Simulation summary

1. Sc3NiGa3Si2 (P-62m): PBEsol density of electronic states g(E) within roughly 0.2 eV on either side of the Fermi level 0.453 states/eV per atom, arithmetic mean of the Voigt and Reuss shear moduli 68.69 GPa, aggregate Young's modulus Y (VRH) 171.0 GPa, C11 178.6 GPa, C12 81.07 GPa, C13 71.03 GPa
2. cubic Ti3SnH (Pm-3m): HSE06 V/N 14.3 A^3/atom
3. rhombohedral Bi2CrAlO6 (R3): r2SCAN enthalpy of formation -2.05 eV per atom
4. trigonal CaScPt2Ga2 (P-3m1): PET-MAD-S 1.6 (machine-learned potential) C44 24.18 GPa, νH 0.329, polycrystalline longitudinal elastic wave velocity vl 3.719 km s⁻¹, transverse acoustic velocity vT in polycrystalline form 1.878 km s⁻¹, Debye temperature (elastic) 233.9 K
5. monoclinic Y4In3GaSe2 (Pm), +2.4% uniaxial strain along [010], other dimensions held: r2SCAN density of electronic states g(E) within roughly 0.2 eV on either side of the Fermi level 0.216 states/eV per atom, energy relative to the unstrained structure 5.949 meV/atom, uniaxial stress (tension positive) 3.061 GPa
6. orthorhombic InScCu2 (Immm): optB88-vdW calculated E_gap 0.00 eV
7. cubic NbTa2 (Fd-3m): PBEsol V/N 18.4 A^3/atom
8. α-Sn (Fd-3m), +4.5% biaxial strain in the (001) plane: PBEsol+D3(BJ) V/N 34.9 A^3/atom [lab value: unstrained Sn (Fd-3m): volume = 34.19 Å³/atom (diffraction)]
9. trigonal CaRh2O6 (P-31m): HSE06 density of electronic states g(E) within roughly 0.2 eV on either side of the Fermi level 0.334 states/eV per atom, spin polarisation near the Fermi level -100 %, largest on-site spin moment 0.865 Bohr magnetons
10. orthorhombic calcium fluoride: r2SCAN enthalpy of formation -4.21 eV per atom [lab value: CaF2 (Fm-3m): formation enthalpy = -1219.6 kJ/mol]
11. cubic LiAg3ZrSe4 (P-43m): HSE06 electron effective mass m* 0.33 mₑ
12. tetragonal Ag2CuAsTe4 (I-4), +2% biaxial strain in the (110) plane: LDA density of electronic states g(E) within roughly 0.2 eV on either side of the Fermi level 0.412 states/eV per atom, energy relative to the unstrained structure 5.504 meV/atom, average in-plane normal stress (+ tensile, − compressive) 1.390 GPa